Q: What does DFT (r2SCAN) give for Sc3MgN (Pm-3m)?
A: The highest mode slope is 8.4 cm-1/GPa, the highest mode Gruneisen parameter is 2.07, the least Gruneisen parameter of modes from 50 cm-1 is 0.35 and the bulk modulus is 97 GPa.

Task: estimate the DFT (r2SCAN) result for Heusler Fe2MnSi (remark: In frozen waves, with the same functional and other k-points, the mode nearest to the one at 353 cm⁻¹ lies at 368, so that frequency is doubtful).
Answer: highest mode slope 3.0 cm-1/GPa, highest mode Gruneisen parameter 1.90, least Gruneisen parameter of modes from 50 cm-1 1.68 and bulk modulus 221 GPa

Q: What does DFT (r2SCAN) give for NaScAs2O7 (C2)?
A: The highest mode slope is 6.4 cm-1/GPa, the highest mode Gruneisen parameter is 0.69, the least Gruneisen parameter of modes from 50 cm-1 is -1.9 and the bulk modulus is 100 GPa.

Q: What does DFT (r2SCAN) give for ordered Hf0.8Ti0.2C (I4/m)?
A: The highest mode slope is 3.3 cm-1/GPa, the highest mode Gruneisen parameter is 1.21, the least Gruneisen parameter of modes from 50 cm-1 is 1.18 and the bulk modulus is 245 GPa.

Task: estimate the DFT (r2SCAN) result for double perovskite Sr2NdSbO6.
Answer: highest mode slope 6.4 cm-1/GPa, highest mode Gruneisen parameter 1.21, least Gruneisen parameter of modes from 50 cm-1 0.1 and bulk modulus 137 GPa

Task: estimate the DFT (r2SCAN) result for ScAuSi (P-6m2).
Answer: highest mode slope 4.8 cm-1/GPa, highest mode Gruneisen parameter 1.80, least Gruneisen parameter of modes from 50 cm-1 1.48 and bulk modulus 120 GPa

Q: What does r2SCAN+U give for Ba3Mo2O8 (C2)?
A: The highest mode slope is 4.1 cm-1/GPa, the highest mode Gruneisen parameter is 0.27 and the bulk modulus is 56 GPa.

Q: What does r2SCAN+rVV10 give for Mg2Cd3Se5 (I-4m2)?
A: The highest mode slope is 6.1 cm-1/GPa, the highest mode Gruneisen parameter is 1.01, the least Gruneisen parameter of modes from 50 cm-1 is -2.1 and the bulk modulus is 53 GPa.

Task: estimate the DFT (r2SCAN) result for SrCo2Al9 (P6/mmm).
Answer: highest mode slope 7.9 cm-1/GPa, highest mode Gruneisen parameter 1.52, least Gruneisen parameter of modes from 50 cm-1 0.54 and bulk modulus 91 GPa

As measured, Sr2SnO4 (I4/mmm) has a bulk modulus of 122 GPa (powder, synchrotron XRD in a diamond anvil cell).
Task: estimate the DFT (r2SCAN) result for Sr2SnO4 (P42/ncm).
Answer: highest mode slope 11.0 cm-1/GPa, highest mode Gruneisen parameter 1.77, least Gruneisen parameter of modes from 50 cm-1 -0.7 and bulk modulus 122 GPa

Task: estimate the DFT (r2SCAN) result for perovskite-type YRh3B (Pm-3m).
Answer: highest mode slope 6.1 cm-1/GPa, highest mode Gruneisen parameter 2.33, least Gruneisen parameter of modes from 50 cm-1 1.6 and bulk modulus 195 GPa

Task: estimate the r2SCAN+U result for Sr3NiPtO6 (R-3c).
Answer: highest mode slope 4.7 cm-1/GPa, highest mode Gruneisen parameter 0.89, least Gruneisen parameter of modes from 50 cm-1 0.74 and bulk modulus 121 GPa